Simulation summary

Task: estimate the DFT-r2SCAN result for a Sn_Pb center (site 1 of 4) in Pb7S5Se2 (C2/m) (1-in-21 replacement).
Answer: unit-cell parameter a 7.378 Å, b lattice parameter 4.261 Å, lattice parameter c 24.50 Å, mean distance between the dopant and its 6 nearest neighbours 2.957 Å and lattice volume change on a per-atom basis -0.223 %

Experimentally, SiC (phase not stated) has a density of 3.17 g/cm³ (298 K, synthetic).
Q: What does DFT-r2SCAN give for silicon carbide (Amm2)?
A: The unit-cell parameter a is 3.089 Å, the b lattice parameter is 6.308 Å, the lattice parameter c is 8.962 Å, the ρ_calc is 3.050 g/cm^3, the mean distance to the closest neighbouring atom is 1.800 Å and the minimum interatomic distance is 1.665 Å.

Q: What does DFT-PBEsol give for TbRu2P2 (I4/mmm)?
A: The unit-cell parameter a is 4.005 Å, the lattice parameter c is 9.487 Å, the ρ_calc is 9.231 g/cm^3, the mean distance to the closest neighbouring atom is 2.478 Å and the minimum interatomic distance is 2.331 Å.

Task: estimate the DFT-r2SCAN result for SiSn (I-4m2).
Answer: unit-cell parameter a 4.233 Å and lattice parameter c 30.22 Å

Task: estimate the DFT-r2SCAN result for Zr3RhN (Cmcm).
Answer: unit-cell parameter a 3.283 Å, b lattice parameter 11.54 Å, lattice parameter c 8.900 Å, ρ_calc 7.696 g/cm^3, mean distance to the closest neighbouring atom 2.379 Å and minimum interatomic distance 2.278 Å

Task: estimate the DFT-r2SCAN result for an O_N center in Sr3MgN (Pm-3m) (1-in-8 replacement).
Answer: unit-cell parameter a 5.355 Å, mean distance between the dopant and its 6 nearest neighbours 2.728 Å and lattice volume change on a per-atom basis -0.425 %

Q: What does DFT-r2SCAN give for Sc substituting for Nb (6-fold site) in Nb3Si2 (P4/mbm) (1 in 18)?
A: The unit-cell parameter a is 6.743 Å, the lattice parameter c is 3.516 Å, the mean distance between the dopant and its 6 nearest neighbours is 2.677 Å and the lattice volume change on a per-atom basis is 0.647 %.

Task: estimate the DFT-r2SCAN result for Cr3N (P312).
Answer: unit-cell parameter a 4.633 Å and lattice parameter c 4.304 Å

Q: What does DFT-r2SCAN give for a Si_Al center in In2AlAs3 (P21) (1-in-4 replacement)?
A: The unit-cell parameter a is 4.255 Å, the b lattice parameter is 6.863 Å, the lattice parameter c is 11.08 Å, the mean distance between the dopant and its 4 nearest neighbours is 2.430 Å and the lattice volume change on a per-atom basis is 0.163 %.

Q: What does DFT-r2SCAN give for Ru substituting for Cu in Cu2O (Pn-3m) (1 in 16)?
A: The unit-cell parameter a is 4.272 Å, the mean distance between the dopant and its 2 nearest neighbours is 1.993 Å and the lattice volume change on a per-atom basis is 0.975 %.

Experiment gives Nb (Im-3m) a = 3.301 Å (bcc, 293 K, hydrogen free).
Q: What does DFT-r2SCAN give for Nb (Im-3m)?
A: The unit-cell parameter a is 3.302 Å.

Task: estimate the DFT-r2SCAN result for Cd3Se2Te (Fdd2).
Answer: unit-cell parameter a 8.874 Å, b lattice parameter 26.61 Å and lattice parameter c 12.54 Å

Q: What does DFT-r2SCAN give for Ga3Al2P4Sb (Imm2)?
A: The unit-cell parameter a is 3.960 Å, the b lattice parameter is 3.963 Å, the lattice parameter c is 27.97 Å, the ρ_calc is 3.850 g/cm^3, the mean distance to the closest neighbouring atom is 2.405 Å and the minimum interatomic distance is 2.385 Å.

Task: estimate the DFT-r2SCAN result for Os substituting for Fe in FeSi (Pm-3m) (12.5% Os).
Answer: unit-cell parameter a 2.762 Å, mean distance between the dopant and its 8 nearest neighbours 2.437 Å and lattice volume change on a per-atom basis 3.913 %

Q: What does DFT-r2SCAN give for a B_N center (next to 2 Nb and 4 Ti) in Ti3Nb2C2N3 (I4/mmm) (1-in-15 replacement)?
A: The unit-cell parameter a is 3.079 Å, the lattice parameter c is 21.78 Å, the mean distance between the dopant and its 6 nearest neighbours is 2.166 Å and the lattice volume change on a per-atom basis is 0.573 %.

Task: estimate the DFT-r2SCAN result for a Cr_Co center in Ta2Co (I4/mcm) (1-in-8 replacement).
Answer: unit-cell parameter a 6.082 Å, lattice parameter c 5.005 Å, mean distance between the dopant and its 10 nearest neighbours 2.602 Å and lattice volume change on a per-atom basis 0.903 %

Task: estimate the DFT-PBEsol result for a Li_Ga center (4-fold site) in Sr2Ni4Ga3Sn (C222) (1-in-9 replacement).
Answer: unit-cell parameter a 6.031 Å, b lattice parameter 6.065 Å, lattice parameter c 9.852 Å, mean distance between the dopant and its 4 nearest neighbours 2.693 Å and lattice volume change on a per-atom basis 0.456 %

In the lab, CaIrO3 (Cmcm) shows a = 3.147, b = 9.866, c = 7.302 Å (diffraction, on the paper's own axes).
Q: What does DFT-r2SCAN give for post-perovskite calcium iridate?
A: The unit-cell parameter a is 3.186 Å, the b lattice parameter is 9.794 Å, the lattice parameter c is 7.298 Å, the ρ_calc is 8.174 g/cm^3, the mean distance to the closest neighbouring atom is 2.079 Å and the Ir–neighbour distance averaged over the 6 closest atoms is 2.025 Å.

Q: What does DFT-r2SCAN give for ScIr2Ga4 (R-3m)?
A: The unit-cell parameter a is 4.315 Å and the lattice parameter c is 20.87 Å.

Task: estimate the DFT-r2SCAN result for Co8Ge (I4/mmm).
Answer: unit-cell parameter a 7.518 Å and lattice parameter c 3.549 Å

Task: estimate the DFT-r2SCAN result for TiFe4Au (F-43m) (remark: doubtful).
Answer: unit-cell parameter a 6.854 Å

Q: What does DFT-r2SCAN give for a W_Ti center (site 2 of 2) in Ti4SnC2P (P-6m2) (1-in-16 replacement)?
A: The unit-cell parameter a is 3.176 Å, the lattice parameter c is 12.52 Å, the mean distance between the dopant and its 3 nearest neighbours is 2.119 Å and the lattice volume change on a per-atom basis is -0.493 %.

Q: What does DFT-r2SCAN give for a Mo_W center in HfWSi (Pnma) (dopant: Mo, 25%)?
A: The unit-cell parameter a is 6.918 Å, the b lattice parameter is 3.494 Å, the lattice parameter c is 8.162 Å, the mean distance between the dopant and its 6 nearest neighbours is 2.625 Å and the lattice volume change on a per-atom basis is 0.008 %.

Q: What does DFT-r2SCAN give for a Sc_Nb center in C40 niobium disilicide (P6222) (dopant: Sc, 16.7%)?
A: The unit-cell parameter a is 4.821 Å, the lattice parameter c is 6.620 Å, the mean distance between the dopant and its 10 nearest neighbours is 2.730 Å and the lattice volume change on a per-atom basis is 1.743 %.

Q: What does DFT-r2SCAN give for Ca2Pd6As3 (P31m)?
A: The unit-cell parameter a is 7.350 Å and the lattice parameter c is 4.354 Å.

Task: estimate the DFT-PBEsol result for In substituting for Al in MnAl (P4/mmm) (1 in 16).
Answer: unit-cell parameter a 2.739 Å, lattice parameter c 3.456 Å, mean distance between the dopant and its 12 nearest neighbours 2.696 Å and lattice volume change on a per-atom basis 1.783 %

Q: What does DFT-r2SCAN give for Sc3Ni4Ge4 (Immm)?
A: The unit-cell parameter a is 3.892 Å, the b lattice parameter is 6.572 Å and the lattice parameter c is 12.84 Å.

Task: estimate the DFT-r2SCAN result for Rh12CoNi3 (P4/mmm).
Answer: unit-cell parameter a 3.751 Å and lattice parameter c 14.95 Å

Q: What does r²SCAN+D3(BJ) give for Zr substituting for Sc in ScBr2I (C2/m) (1 in 8)?
A: The unit-cell parameter a is 6.703 Å, the b lattice parameter is 12.14 Å, the lattice parameter c is 6.772 Å, the mean distance between the dopant and its 6 nearest neighbours is 2.761 Å and the lattice volume change on a per-atom basis is -0.020 %.

Task: estimate the DFT-r2SCAN result for Cd substituting for Ca in CaFePN (P4/nmm) (1 in 8).
Answer: unit-cell parameter a 3.642 Å, lattice parameter c 8.012 Å, mean distance between the dopant and its 5 nearest neighbours 2.504 Å and lattice volume change on a per-atom basis -0.233 %

Task: estimate the DFT-r2SCAN result for a Ge_Ga center (site 2 of 2) in InGa4As2Sb3 (F222) (1-in-12 replacement).
Answer: unit-cell parameter a 6.055 Å, b lattice parameter 6.055 Å, lattice parameter c 30.26 Å, mean distance between the dopant and its 4 nearest neighbours 2.621 Å and lattice volume change on a per-atom basis 0.841 %

Task: estimate the DFT-r2SCAN result for a Ba_Hf center in Hf2Ge (I4/mcm) (1-in-16 replacement).
Answer: unit-cell parameter a 6.675 Å, lattice parameter c 5.359 Å, mean distance between the dopant and its 15 nearest neighbours 3.321 Å and lattice volume change on a per-atom basis 3.643 %